crystal; space group; system; method; remark; result; lab value
Ta3Cr; P4/mmm; -1% biaxial strain in the (100) plane; r2SCAN+SOC; -; theoretical Eg 0.00 eV; -
Hf2TaNb5S12; P1; -; DFT-LDA; doubtful: it includes the strain energy of another functional's geometry; enthalpy of formation -1.24 eV/atom; -
YTiZr; P3m1; on the lattice of YScZr; GGA-PBEsol; -; "N(E) within ~0.2 eV of EF 1.827 states/eV per atom; average vF 2.200 10⁵ m/s; orientationally averaged unscreened plasma frequency 3.451 eV; ħω_p,ab 3.647 eV; Drude ħω_p (c-axis component) 3.021 eV; ρ0λ averaged over transport directions 10.81 10⁻¹⁶ Ω m²"; -
MgSc2N; R-3m; -; HSE06 hybrid DFT; -; enthalpy of formation -1.05 eV/atom; -
KCaBr3; Cmcm; -; HSE06 hybrid DFT; -; theoretical Eg 5.62 eV; -
3R-TaS2; -; -; r2SCAN+D3(BJ); -; average volume per atom 19.4 Å^3/atom; TaS2 (Fmm2): volume = 35.06 Å³/atom (diffraction)
BaCaSi4; P-3m1; -; GGA-PBEsol; -; "N(E) within ~0.2 eV of EF 0.288 states/eV per atom; arithmetic mean of the Voigt and Reuss shear moduli 38.36 GPa; modulus of elasticity (Hill average) 95.02 GPa; elastic constant C11 136.8 GPa; elastic constant C12 50.49 GPa; elastic constant C13 34.22 GPa"; -
YAu2Si2; I4/mmm; -; r2SCAN meta-GGA; -; "N(E) within ~0.2 eV of EF 0.224 states/eV per atom; orientationally averaged unscreened plasma frequency 4.973 eV; ħω_p,ab 5.012 eV; Drude ħω_p (c-axis component) 4.896 eV; ρ0λ averaged over transport directions 17.37 10⁻¹⁶ Ω m²; (ρλ)_ab 18.31 10⁻¹⁶ Ω m²"; -
AgTlGeSe4; I-4; -; PBEsol0; -; theoretical Eg 1.67 eV; -
AsSeCl; P3m1; -; r2SCAN+D3(BJ); -; min. optical phonon freq. at Γ (imag. as negative) 92.09 cm⁻¹; -
SrPbCd2O2S2; P3m1; on the lattice of SrPbZn2O2S2; rVV10; without LO-TO splitting; highest Γ-point phonon frequency 549 cm⁻¹; -
Ag2Bi2S3Se; C2; -; PET-MAD-S 1.6 (machine-learned potential); -; average volume per atom 23.4 Å^3/atom; -
Na2AsPS4; P1; +2% uniaxial strain along [001], other dimensions held; r2SCAN meta-GGA; -; "min. optical phonon freq. at Γ (imag. as negative) 60.77 cm⁻¹; average electronic part of the relative permittivity 4.748; static refractive index n(0) averaged over directions 2.179"; -
Zr2NbVN4; P3m1; -; r2SCAN meta-GGA; doubtful: the average over energy may be far from the value at the Fermi level itself, and can even change the other way; N(E) within ~0.2 eV of EF 0.380 states/eV per atom; -
In2Al2P3As; R3m; -1.5% biaxial strain in the (0001) plane; HSE06 hybrid DFT; -; min. optical phonon freq. at Γ (imag. as negative) 42.48 cm⁻¹; -
GaAl5N6; P3m1; -; GGA-PBEsol; -; theoretical minimum direct band gap 3.189 eV; -